Computed values

## HfRuIrGa (F-43m)
GGA-PBEsol results
DOS near EF (about ±0.2 eV): 0.088 states/eV per atom
arithmetic mean of the Voigt and Reuss shear moduli: 110.8 GPa
VRH Young's modulus: 287.3 GPa
C11: 373.0 GPa
C12: 166.8 GPa
C44: 116.2 GPa

## ceria (CeO₂)
PET-OMat-S+D3(BJ) (machine-learned potential) results
remark: without LO-TO splitting
highest phonon wavenumber at q = 0 (without LO–TO splitting): 429 1/cm
lab value: highest zone-centre phonon = 464 cm⁻¹ (cubic fluorite, ceramic, 300 K, Raman scattering)

## Pd₆Ge₂Si (P6̄, no. 174)
SOGGA results
formation enthalpy: -0.67 eV/atom

## Be₂SnGeSb₂As₂ (C2, no. 5)
PET-OMAD-S (machine-learned potential) results
bulk modulus: 58 GPa

## Zn₅S₄Te (I4̄m2, no. 119)
LDA results
lowest ω_opt(Γ) (< 0 if imaginary): 50.58 1/cm

## SiP (P-3m1), +2% biaxial strain in the (0001) plane
PET-OMat-S+D3(BJ) (machine-learned potential) results
E(ε) − E(0): 8.662 meV per atom
direction-averaged in-plane stress σip (positive for tension): 3.534 GPa

## Cs₂Ga₂As₂O (C2/m, no. 12)
LDA results
cell volume per atom: 25.0 Å^3/atom

## HgGa₄Sb₄Te (R3m, no. 160)
r²SCAN results
remark: doubtful: the gap is so narrow that the bands may be crossed or inverted
theoretical bandgap: 0.12 eV

## Na₂LiRhH₆ (P3̄m1, no. 164), ε_biax = +0.8% in the (0001) plane
r²SCAN results
E(ε) − E(0): 0.277 meV per atom
direction-averaged in-plane stress σip (positive for tension): 0.487 GPa

## SrCd₂Bi₂ (C2/m, no. 12), at the lattice parameters of SrZn₂Bi₂
HSE results
lowest ω_opt(Γ) (< 0 if imaginary): 42.35 1/cm

## Nb₂Pd₃ (Immm, no. 71), uniaxially strained by +1.5% along [010]
HSE results
theoretical bandgap: 0.00 eV

## ScZrAuZn (P4mm, no. 99)
WC results
DOS near EF (about ±0.2 eV): 0.986 states/eV per atom
mean magnitude of the group velocity on the Fermi surface: 2.343 10⁵ m/s